We ran SevenNet-0 (machine-learned potential) on Hf₂ZrTi₃H₆ [Pm] and found that its V/N is 11 Å3/atom. In experiments on CdSe (P63mc), the volume is 28.05 Å³/atom (diffraction). When hexagonal cadmium selenide is calculated with PBEsol, the V/N is 28 Å3/atom. We ran PBEsol on Sr₂NbTiO₆ [P4/mmm] (+2% uniaxial strain along [001]) and found that its V/N is 13 Å3/atom. We ran PBE on PbCaZr₂O₆ [I-42m] and found that its V/N is 14 Å3/atom. When BaCuSnS4 [I4mm] is calculated with SevenNet-l3i5 (machine-learned potential), the V/N is 24 Å3/atom. We ran Stillinger-Weber (force field) on ordered CdSe₀.₅Te₀.₅ [P-4m2] and found that its V/N is 31 Å3/atom. In the lab, unstrained NiSi (Pnma) shows a volume of 12.09 Å³/atom (diffraction). We ran PET-MAD-S 1.6 (machine-learned potential) on nickel monosilicide (NiSi) [Pmmn] (+2.4% biaxial strain in the (100) plane) and found that its V/N is 11 Å3/atom. We ran PET-OMat-S (machine-learned potential) on BaSc₂SnO₆ [R32] (at 8 GPa) and found that its V/N is 13 Å3/atom. When Zr3HfO8 [Pmm2] (+2% uniaxial strain along [001]) is calculated with PBEsol, the V/N is 11 Å3/atom. When InGa₂N₃ [Imm2] is calculated with PBEsol+D3(BJ), the V/N is 13 Å3/atom. We ran PET-OMat-S (machine-learned potential) on Zr₅AgSb₃ [P6₃/mcm] and found that its V/N is 22 Å3/atom. When NaAg₃Li₄S₄ [P-43m] is calculated with LDA, the V/N is 17 Å3/atom. When HfNb₂C₃ [C2/m] is calculated with PET-OMAD-S (machine-learned potential), the V/N is 11 Å3/atom. In experiments on unstrained In2O3 (R-3c), the volume is 12.61 Å³/atom (diffraction). When Rh2O3(II)-type indium sesquioxide (+0.5% biaxial strain in the (001) plane) is calculated with MACE-MPA-0 (machine-learned potential), the V/N is 13 Å3/atom. We ran r²SCAN+D3(BJ) on WMo₂ReS₈ [Pmm2] and found that its V/N is 18 Å3/atom. In the lab, MnSb2S4 (Pnma) shows a volume of 22.45 Å³/atom (diffraction). When monoclinic MnSb₂S₄ [C2/m] is calculated with r²SCAN+rVV10, the V/N is 23 Å3/atom. We ran PBEsol on Pt₃Cd₃Ge₂ [Pmm2] and found that its V/N is 18 Å3/atom. We ran LDA on Cs₂FeGaS₄ [C2] (-1.5% biaxial strain in the (001) plane) and found that its V/N is 27 Å3/atom. When TaWMo2Si8 [I-4m2] is calculated with PBE, the V/N is 14 Å3/atom. When MoPtSe4 [P2/m] is calculated with rVV10 (remark: not the ground state), the V/N is 22 Å3/atom. We ran PBE on strontium molybdate(IV) (SrMoO₃) [Pm-3m] (at 20 GPa) and found that its V/N is 12 Å3/atom. As measured, SbBr3 (P212121) has a volume of 34.39 Å³/atom (diffraction). When SbBr3 [C2/m] is calculated with PET-MAD-S 1.6+D3(BJ) (machine-learned potential), the V/N is 33 Å3/atom. When ScZnGaO₄ [R3m] is calculated with PBE, the V/N is 12 Å3/atom. When KSrZrNbO₆ [P4/nmm] (+0.75% biaxial strain in the (001) plane) is calculated with PBEsol, the V/N is 14 Å3/atom. We ran SCAN on Hf₈C₅ [R-3m] and found that its V/N is 15 Å3/atom. When ordered W₀.₅Mo₀.₅S₂ [P-6m2] is calculated with PBE+D3(BJ), the V/N is 17 Å3/atom. We ran rev-vdW-DF2 on V2SbTe2 [P63/mmc] and found that its V/N is 23 Å3/atom. We ran LDA on InGaS₃ [Cm] (-0.75% biaxial strain in the (010) plane) and found that its V/N is 20 Å3/atom. When ordered Ta₀.₅Nb₀.₅C [P-6m2] is calculated with MACE-MPA-0 (machine-learned potential), the V/N is 12 Å3/atom. We ran PBE+D3(BJ) on Ga5Al3S8 [P3m1] and found that its V/N is 21 Å3/atom. We ran SevenNet-l3i5 (machine-learned potential) on Cr₂FeRuN [P4/mmm] (at 3 GPa) and found that its V/N is 11 Å3/atom. In the lab, unstrained Ir (Fm-3m) shows a volume of 14.15 Å³/atom (diffraction). We ran MACE-MPA-0 (machine-learned potential) on hcp Ir [P63/mmc] (+1.5% biaxial strain in the (11-20) plane) and found that its V/N is 15 Å3/atom.